Sr2Hg4TlIn in R-3m was studied in PBEsol, where its a equals 5.283 Å, its c equals 25.95 Å, its ρ equals 10.30 g/cm³ and its average nearest-neighbour interatomic distance equals 3.215 Å.
Within rVV10, GeBiSbTe4 in R3m ((0001) in-plane biaxial strain of +1.6%) is found to have an a of 4.472 Å, a c of 40.18 Å, a ρ of 6.543 g/cm³, an average nearest-neighbour interatomic distance of 3.083 Å, a minimum first-shell coordination distance d_min of Bi of 3.123 Å and a d_max from Bi to its first coordination shell of 3.392 Å.
Within PBEsol, SnSiO4 in P21/c is found to have an a of 5.277 Å, a unit cell dimension b of 4.550 Å, a c of 5.287 Å, a ρ of 5.925 g/cm³, an average nearest-neighbour interatomic distance of 1.822 Å and a cell angle beta (conventional cell) of 111.5 °.
Ba4Cd3Mn2As6 in Cmcm was studied in PBE, where its a equals 4.638 Å, its unit cell dimension b equals 21.12 Å and its c equals 17.05 Å.
Within PBE, VNb3N4 in R-3m (pressure: 4 GPa) is found to have an a of 3.063 Å, a c of 30.02 Å, a ρ of 7.876 g/cm³, an average nearest-neighbour interatomic distance of 2.155 Å, a minimum first-shell coordination distance d_min of V of 2.097 Å and a d_max from V to its first coordination shell of 2.097 Å.
W2S3Se in P3m1 was studied in rev-vdW-DF2, where its a equals 3.202 Å, its c equals 12.57 Å, its ρ equals 8.078 g/cm³ and its average nearest-neighbour interatomic distance equals 2.439 Å.
Within PBE+U, Sr2PVO6 in I4/mmm is found to have an a of 5.345 Å and a c of 7.725 Å.
L10 CoNi was studied in PBEsol, where its a equals 2.427 Å, its c equals 3.531 Å, its ρ equals 9.393 g/cm³, its average nearest-neighbour interatomic distance equals 2.427 Å, its minimum first-shell coordination distance d_min of Ni equals 2.427 Å and its d_max from Ni to its first coordination shell equals 2.462 Å.
Ag6GaSb in Pmm2 (uniaxial strain ∥ [100]: -2.25%) was studied in r2SCAN, where its a equals 4.621 Å, its unit cell dimension b equals 6.160 Å, its c equals 5.103 Å, its ρ equals 9.586 g/cm³, its average nearest-neighbour interatomic distance equals 2.872 Å and its minimum first-shell coordination distance d_min of Ag equals 2.835 Å.
Within PBE+D3(BJ), telluronevskite (Bi3TeSe2) in P-3m1 is found to have an a of 4.298 Å, a c of 22.92 Å, a ρ of 8.266 g/cm³ and an average nearest-neighbour interatomic distance of 2.973 Å. In experiments on it, a = 4.264, c = 23.25 Å (telluronevskite).
CeLaTa2Te2 in P4mm was studied in PBE, where its a equals 4.154 Å, its c equals 10.27 Å, its ρ equals 8.401 g/cm³ and its average nearest-neighbour interatomic distance equals 3.028 Å.
Sn5SiGe6 in P31m was studied in PBE, where its a equals 7.461 Å, its c equals 7.075 Å, its ρ equals 5.147 g/cm³, its average nearest-neighbour interatomic distance equals 2.576 Å, its minimum first-shell coordination distance d_min of Sn equals 2.657 Å and its d_max from Sn to its first coordination shell equals 2.716 Å.
Within PBEsol, MgFeO3 in R-3 (+2% uniaxial strain along [0001]) is found to have an a of 4.876 Å, a c of 13.84 Å, a ρ of 4.479 g/cm³, an average nearest-neighbour interatomic distance of 1.899 Å, a minimum first-shell coordination distance d_min of Fe of 1.871 Å and a d_max from Fe to its first coordination shell of 1.879 Å.
AgTlI2 in I4/mcm ((001) in-plane biaxial strain of -1%) was studied in PBEsol, where its a equals 8.124 Å, its c equals 7.646 Å, its ρ equals 7.451 g/cm³, its average nearest-neighbour interatomic distance equals 3.004 Å, its minimum first-shell coordination distance d_min of I equals 2.826 Å and its d_max from I to its first coordination shell equals 2.826 Å. Experiment gives unstrained AgTlI2 (I4/mcm) a = 8.34, c = 7.66 Å (diffraction).
Y2Hf2O5Se2 in I4/mmm (pressure: 4 GPa) was studied in r2SCAN, where its a equals 3.903 Å, its c equals 24.02 Å, its ρ equals 7.015 g/cm³, its average nearest-neighbour interatomic distance equals 2.244 Å and its mean distance d_avg of the 5 nearest atoms from the Hf site equals 2.010 Å.
Within PBEsol, ScGaB2N4 in Amm2 (uniaxial strain ∥ [010]: +0.5%) is found to have an a of 2.864 Å, a unit cell dimension b of 5.677 Å, a c of 8.823 Å, a ρ of 4.453 g/cm³, an average nearest-neighbour interatomic distance of 1.718 Å and a minimum first-shell coordination distance d_min of B of 1.589 Å.
Within PBEsol, a two-dimensional (2D) nanosheet of Bi3SbTe6 is found to have an a of 4.320 Å, a unit cell dimension b of 7.487 Å, an average nearest-neighbour interatomic distance of 3.043 Å and an out-of-plane distance between the outermost atoms of 7.488 Å.
alpha-lithium aluminum oxide ((0001) in-plane biaxial strain of -1%) was studied in PBEsol, where its a equals 2.775 Å, its c equals 14.22 Å, its ρ equals 3.462 g/cm³, its average nearest-neighbour interatomic distance equals 1.951 Å, its minimum first-shell coordination distance d_min of Li equals 2.090 Å and its d_max from Li to its first coordination shell equals 2.090 Å. In the lab, unstrained LiAlO2 (R-3m) shows a = 2.799, c = 14.18 Å. In the lab, unstrained LiAlO2 (α, R-3m) shows a density of 3.4 g/cm³ (theoretical density).
Within PBE, Mg3NiGa9Si5 in P-62m is found to have an a of 6.817 Å and a c of 7.815 Å.
Ti2Nb3VN6 in Cm ((001) in-plane biaxial strain of -3%) was studied in PBE, where its a equals 9.446 Å, its unit cell dimension b equals 4.186 Å, its c equals 6.226 Å, its ρ equals 7.203 g/cm³, its average nearest-neighbour interatomic distance equals 2.063 Å and its minimum first-shell coordination distance d_min of N equals 2.005 Å.
Within PBEsol, Ni3Sn2Bi2 in Cm (pressure: 3 GPa) is found to have an a of 12.31 Å, a unit cell dimension b of 4.074 Å, a c of 5.326 Å, a ρ of 10.71 g/cm³, an average nearest-neighbour interatomic distance of 2.597 Å and a minimum first-shell coordination distance d_min of Bi of 2.616 Å.
Y2MnSe4 in P3m1 (at 1.5 GPa) was studied in PBEsol, where its a equals 4.574 Å, its c equals 11.57 Å, its ρ equals 4.345 g/cm³, its average nearest-neighbour interatomic distance equals 2.567 Å and its average distance from the Mn site to the atoms in its nearest-neighbour shell equals 2.341 Å.
Within PBE, B2 CoGa is found to have an a of 2.882 Å, a ρ of 8.929 g/cm³, an average nearest-neighbour interatomic distance of 2.495 Å, a minimum first-shell coordination distance d_min of Ga of 2.495 Å and a d_max from Ga to its first coordination shell of 2.495 Å. When it is measured, a = 2.87 Å (CsCl (B2) type).
Li2AgVF6 in P21/c was studied in PBE+U, where its a equals 5.523 Å, its unit cell dimension b equals 5.310 Å, its c equals 9.895 Å and its cell angle beta (conventional cell) equals 120.7 °.
Within PBE+D3(BJ), WNbS2Se2 in P-6m2 is found to have an a of 3.275 Å, a c of 12.41 Å, a ρ of 7.187 g/cm³ and an average nearest-neighbour interatomic distance of 2.501 Å.
Ti2Ta2Si3Ge in Pmm2 ((001) in-plane biaxial strain of +3.6%) was studied in PBEsol, where its a equals 3.592 Å, its unit cell dimension b equals 7.916 Å, its c equals 4.419 Å, its ρ equals 8.120 g/cm³, its average nearest-neighbour interatomic distance equals 2.643 Å and its minimum first-shell coordination distance d_min of Si equals 2.615 Å.
ScMo2Cr in P2/m was studied in PBEsol, where its a equals 2.748 Å, its unit cell dimension b equals 4.308 Å, its c equals 5.214 Å, its ρ equals 7.887 g/cm³, its average nearest-neighbour interatomic distance equals 2.645 Å and its cell angle beta (conventional cell) equals 99.92 °.
Pb2SeTe in R-3m was studied in PBEsol, where its a equals 4.435 Å, its c equals 21.71 Å, its ρ equals 8.368 g/cm³ and its average nearest-neighbour interatomic distance equals 3.102 Å.
Within LDA, NaBaZrNbO6 in F-43m is found to have an a of 8.100 Å, a ρ of 5.505 g/cm³ and an average nearest-neighbour interatomic distance of 2.163 Å.
HfTi3AlN3 in P-6m2 (uniaxial strain ∥ [11-20]: +2%) was studied in PBEsol, where its a equals 3.037 Å, its c equals 23.41 Å, its ρ equals 6.867 g/cm³, its average nearest-neighbour interatomic distance equals 2.192 Å, its minimum first-shell coordination distance d_min of Hf equals 2.186 Å and its d_max from Hf to its first coordination shell equals 2.221 Å.
Within PBE+U, Rb2AgFe3F12 in C2/m is found to have an a of 12.86 Å, a unit cell dimension b of 7.588 Å, a c of 7.465 Å and a cell angle beta (conventional cell) of 124.2 °.
Within PBE+D3(BJ), CdGa2SnO6 in P-3m1 ((0001) in-plane biaxial strain of -1%) is found to have an a of 3.220 Å, a c of 13.88 Å, a ρ of 6.214 g/cm³, an average nearest-neighbour interatomic distance of 1.970 Å, a minimum first-shell coordination distance d_min of Cd of 2.279 Å and a d_max from Cd to its first coordination shell of 2.279 Å.